MgAl2S4 [R-3m]; GW (G0W0@r²SCAN); calculated band gap 3.9 eV; vs experiment: MgAl2S4 (Pnma): optical gap 4.33 eV (at 13 K, by optical absorption, on a single crystal)
trigonal Br3 Na9 O2 [P-3m1, trigonal]; HSE06; calculated band gap 1.0 eV